HSE06 with spin–orbit coupling gives Ba2Ag2HfSe5 [C2/m] an intrinsic thermopower at 600 K with a scattering rate proportional to the density of states of 198 uV/K and an intrinsic thermopower at 900 K with a scattering rate proportional to the density of states of 49 uV/K.
In experiments on Co2FeGa (Fm-3m), the formation enthalpy is -103 kJ/mol (give or take 0.027, at 298 K, by direct synthesis calorimetry). DFT (r2SCAN) predicts that tetragonal Co2FeGa [P4/mmm, #123] has a formation enthalpy of -0.2 eV per atom.